Simulation summary

compound; symmetry; system; measured; theory; remark; result
Ir1 Li2 Na2 O4; C2/m, No. 12; neutral V_O (4-fold site), 27-atom supercell; -; r2SCAN; -; "computed widest gap near the Fermi level 0.728 eV; computed gap between filled and empty levels 0.048 eV"
Cs1 Rb3 Sn2 Zn2; Pm, No. 6; -; -; HSE06; -; "computed widest gap near the Fermi level 0.850 eV; computed gap between filled and empty levels 0.850 eV"
Ca2 Ra1 Sb2; P-3m1, No. 164; -; -; DD-r²SCANH; -; "computed widest gap near the Fermi level 2.275 eV; computed gap between filled and empty levels 2.275 eV"
Zr2TiSn2Se10; C2/m; neutral Se vacancy (next to 1 Ti and 2 Zr), 30-atom cell; -; SCAN+rVV10; -; "computed widest gap near the Fermi level 0.627 eV; computed gap between filled and empty levels 0.000 eV"
Br1 N15 Zr12; R3, No. 146; -; -; r2SCAN; -; "computed widest gap near the Fermi level 1.537 eV; computed gap between filled and empty levels 0.000 eV"
zinc-blende BeS; F-43m; Te substituting for Be, 1 in 27; undoped BeS (F-43m): band gap = 5.5 eV; HISS; -; "computed widest gap near the Fermi level 1.913 eV; computed gap between filled and empty levels 1.913 eV"
perovskite KZnF3; -; Ba_K, 1 in every 8 substituted; -; PBEsol; -; "computed widest gap near the Fermi level 3.503 eV; computed gap between filled and empty levels 0.000 eV"
Mg3Zn5S7Se; P3m1; neutral Mg-on-Zn antisite (site 1 of 5), 48-atom cell; -; HSE06; -; "computed widest gap near the Fermi level 2.976 eV; computed gap between filled and empty levels 2.976 eV"
CdInGaSe2Te2; C2; neutral Te vacancy, 35-atom cell; -; v2-sregTM; -; "computed widest gap near the Fermi level 1.335 eV; computed gap between filled and empty levels 1.335 eV"
B-V2O5; C2/c; -; V2O5 (phase not stated): optical gap = 2.2 eV (undoped); HSE06; -; "computed widest gap near the Fermi level 2.782 eV; computed gap between filled and empty levels 2.782 eV"
Ba1 Cu1 O6 Si2; I4/mmm, No. 139; neutral Cu_Si, 40-atom supercell; -; r²SCAN50; doubtful; "computed widest gap near the Fermi level 4.846 eV; computed gap between filled and empty levels 4.846 eV; net spin moment of the cell 3 μB; largest spin moment on one atom 0.905 μB"
Ag4HgGe2S7; Cc; -; -; WC; -; "computed widest gap near the Fermi level 0.506 eV; computed gap between filled and empty levels 0.506 eV"
Bi1 Cu1 O2; Immm, No. 71; H_O, 1 in every 16 substituted; -; HSE06; -; "computed widest gap near the Fermi level 1.495 eV; computed gap between filled and empty levels 0.000 eV"
alpha-NiMoO4; C2/m, No. 12; -; band gap = 2.35 eV (monoclinic alpha-NiMoO4, powder, UV-Vis absorption); AM05; -; "computed widest gap near the Fermi level 0.735 eV; computed gap between filled and empty levels 0.735 eV"
Bi2 O4 Sr1; C2/m, No. 12; -; -; HSE06+D3(BJ); -; "computed widest gap near the Fermi level 3.751 eV; computed gap between filled and empty levels 3.751 eV"
Al1 Ga3 Sb4; Pm, No. 6; In_Al, 1 in every 4 substituted; -; GW (G₀W₀@r²SCAN); -; "computed widest gap near the Fermi level 0.668 eV; computed gap between filled and empty levels 0.668 eV"
SrSiO3; Pm-3m; -; -; HSE06; -; "computed widest gap near the Fermi level 4.849 eV; computed gap between filled and empty levels 4.849 eV"
Ruddlesden–Popper Sr3Ti2O7; I4/mmm, No. 139; Zr_Ti, 1 in every 8 substituted; undoped Sr3Ti2O7 (layered perovskite, I4/mmm): band gap = 3.2 eV; ωB97X; -; "computed widest gap near the Fermi level 8.612 eV; computed gap between filled and empty levels 8.612 eV"
chalcopyrite AgGaSe2; I-42d; Fe substituting for Ga, 10% Fe; undoped AgGaSe2 (chalcopyrite, I-42d): band gap = 1.8 eV (298 K, direct); HSE06; -; "computed widest gap near the Fermi level 1.438 eV; computed gap between filled and empty levels 1.438 eV; net spin moment of the cell 5 μB; largest spin moment on one atom 3.883 μB"
Bi2 Pb2 Se5; P-3m1, No. 164; -; -; PBE0; -; "computed widest gap near the Fermi level 1.508 eV; computed gap between filled and empty levels 1.508 eV"
Cr1 F5; C2/c, No. 15; -; -; HSE03; doubtful; computed widest gap near the Fermi level 2.128 eV
Bi2 S1 Sb2 Te5; Cm, No. 8; neutral Sb_Te (site 5 of 5), 30-atom supercell; -; HSE06+D3(BJ); -; "computed widest gap near the Fermi level 0.296 eV; computed gap between filled and empty levels 0.000 eV"
Mo2SSe3; Pmm2; -; -; M05-2X; -; "computed widest gap near the Fermi level 3.322 eV; computed gap between filled and empty levels 3.322 eV"
Ga2BAs2Sb; Cm; Zn substitutional on B, 1 in 5; -; LDA; -; "computed widest gap near the Fermi level 0.592 eV; computed gap between filled and empty levels 0.000 eV"
Al1 O8 Sc1 Ta2; P2/m, No. 10; Hg_Al, 1 in every 4 substituted; -; WC; -; "computed widest gap near the Fermi level 1.972 eV; computed gap between filled and empty levels 0.280 eV"
Ga2 In4 P3 Sb3; P1, No. 1; Al_In (site 2 of 2), 1 in every 8 substituted; -; HSE06; -; "computed widest gap near the Fermi level 0.975 eV; computed gap between filled and empty levels 0.975 eV"
Al6 Ge5; R-3c, No. 167; -; -; SOGGA11; -; "computed widest gap near the Fermi level 0.490 eV; computed gap between filled and empty levels 0.490 eV"
Cl3 K1 Mn1; I4/mcm, No. 140; neutral V_Cl (2-fold site), 30-atom supercell; -; HSE06; -; "computed widest gap near the Fermi level 4.574 eV; computed gap between filled and empty levels 0.000 eV"
cuprite Cu2O; -; In_Cu, 1 in every 32 substituted; undoped Cu2O (cuprite, cubic Pn-3m): optical gap = 2.0 eV (single crystal, 300 K, Cu K-edge RIXS); PBEsol; -; "computed widest gap near the Fermi level 0.604 eV; computed gap between filled and empty levels 0.604 eV"
Bi3InSe6; P21/m; S substituting for Se (site 2 of 6), 1 in 24; Bi1.5In0.5Se3 (alloy, R-3m): band gap = 0.6 eV (film, optical); B3PW91; -; "computed widest gap near the Fermi level 1.319 eV; computed gap between filled and empty levels 1.319 eV"
Ga5As4Sb; I-4; neutral Ga-on-Sb antisite, 40-atom cell; -; DSH; -; "computed widest gap near the Fermi level 0.774 eV; largest spin moment on one atom 0.205 μB"
thortveitite-type In2Ge2O7; -; Ir_In, 1 in every 6 substituted; undoped In2Ge2O7 (C2/m): band gap = 4.43 eV; HSE06; doubtful; computed widest gap near the Fermi level 1.916 eV